Simulation summary

Within GGA-PBEsol, Pt₄SiPb₃ (Pm) (with the lattice vectors of Pt₄SiGe₃) is found to have a DOS within ~0.2 eV of EF of 0.212 states/eV per atom.
Zr₅CN₄ (C2/m) was studied in GGA-PBEsol, where its calculated band gap Eg equals 0.00 eV.
fluorite-type PtSn2 (Fm-3m) was studied in DFT-LDA, where its DOS within ~0.2 eV of EF equals 0.371 states/eV per atom and its avg. Fermi velocity vF equals 8.799 10⁵ m/s.
Within DFT-LDA, Zn2SSe (P3m1) (+2.25% biaxial strain in the (0001) plane, other dimensions held) is found to have an electron band mass of 0.13 m_e.
ordered Mg₀.₂₅Zn₀.₇₅S (Pm) was studied in PET-OMat-S (machine-learned potential), where its average volume per atom equals 20.9 Å³ per atom.
CdZn₃S₂Se₂ (P3m1) was studied in HSE06@PBE, where its calculated lowest direct bandgap equals 1.577 eV.
Co₂CuAl₂ (I4/mmm) was studied in GGA-PBE, where its average volume per atom equals 12.3 Å³ per atom.
Within DFT-LDA, Si₂CGe (P6̄m2) is found to have an average volume per atom of 19.2 Å³ per atom.
Within GGA-PBEsol, Cd₂PtZn (P4/mmm) (-1.2% (001) biaxial strain) is found to have an average volume per atom of 17.0 Å³ per atom.
Nb₂CrP (C2) was studied in GGA-PBE, where its average volume per atom equals 15.1 Å³ per atom.
alpha-cadmium(II) sulfate (Pmn2₁) was studied in GGA-PBE, where its lowest Γ-point phonon frequency excluding acoustic modes (imaginary reported as negative) equals 62.44 1/cm.
As measured, GaN (P63mc) has a bulk modulus of 200 GPa (recommended rounded value). β-gallium(III) nitride was studied in SevenNet-0 (machine-learned potential), where its bulk modulus B equals 183 GPa.
Within GGA-PBE, a freestanding sheet of Sb₂Se₂Te (isotropic in-plane strain of +1.5%) (remark: doubtful) is found to have an electron affinity (EA) of 5.07 eV.
Within PBEsol0, BAl₇N₈ (Pm) is found to have a calculated lowest direct bandgap of 5.900 eV.
MoNiP₂ (P3̄m1) (+1.6% (0001) biaxial strain) was studied in r²SCAN, where its calculated band gap Eg equals 0.00 eV.
Experiment gives ZrN (Fm-3m) a bulk modulus of 216 GPa (single crystal, from measured single-crystal elastic constants). rock-salt zirconium mononitride was studied in rVV10, where its bulk modulus B equals 242 GPa.
Within GGA-PBE, BaSrZr2O6 (Fm-3m) is found to have an E_f of -3.28 eV per atom.
ordered HgS₀.₁₂₅Te₀.₈₇₅ (Pmmm) was studied in GGA-PBEsol, where its E_f equals -0.05 eV per atom.
Within PBE0, berthierite (FeSb₂S₄) (-2.4% (001) biaxial strain) is found to have a calculated band gap Eg of 2.16 eV.
Within GGA-PBE, NaZnVO₄ (Cmcm) (remark: doubtful) is found to have an electron band mass of 3.90 m_e.
Within r²SCAN, NaLaZr2O6 (I-42m) is found to have an average volume per atom of 13.6 Å³ per atom.
Within r²SCAN+rVV10, ordered Si₁.₅Ge₀.₅C (Cm) is found to have a DOS within ~0.4 eV of EF of 0.118 states/eV per atom.
Experimentally, BP (F-43m) at ambient pressure has a band gap of 2.1 eV. Within GGA-PBEsol, BP (P63mc) (at 10 GPa) is found to have a calculated band gap Eg of 0.51 eV.
Sc₂GaAlO₆ (R3) was studied in SevenNet-0+D3(BJ) (machine-learned potential), where its Voigt–Reuss–Hill shear modulus equals 89.60 GPa, its Young's modulus (Voigt–Reuss–Hill average) equals 234.2 GPa, its elastic stiffness constant C11 equals 347.7 GPa, its elastic stiffness constant C12 equals 163.3 GPa, its elastic stiffness constant C13 equals 132.0 GPa and its elastic stiffness constant C33 equals 287.9 GPa.
Within GGA-PBE, a freestanding sheet of MoReS₄ is found to have a work function of 4.46 eV.
A freestanding sheet of chromium trichloride (isotropic in-plane strain of +1%) was studied in MACE-MPA-0 (machine-learned potential) (remark: without LO-TO splitting), where its top zone-centre optical mode equals 346 1/cm.
Ag₆PbO₅ (I4mm) was studied in MACE-MPA-0 (machine-learned potential), where its E_f equals -0.30 eV per atom.
Within GGA-PBEsol, TaNb₂P₃ (P3̄m1) is found to have a DOS within ~0.2 eV of EF of 0.725 states/eV per atom.
Within GW (G₀W₀@PBE), GaAlPSb (Pmm2) (remark: doubtful: the step to a band edge, which was taken from another method's bands, may not hold here) is found to have a calculated band gap Eg of 0.71 eV.
InB₂AlN₄ (P3m1) was studied in PBE0@PBE, where its calculated lowest direct bandgap equals 2.525 eV.
BaIn (Pm-3m) was studied in GGA-PBEsol, where its average volume per atom equals 36.9 Å³ per atom.
Within GGA-PBE, SnSiGe2 (I-42d) (remark: doubtful) is found to have an electron band mass of 0.12 m_e.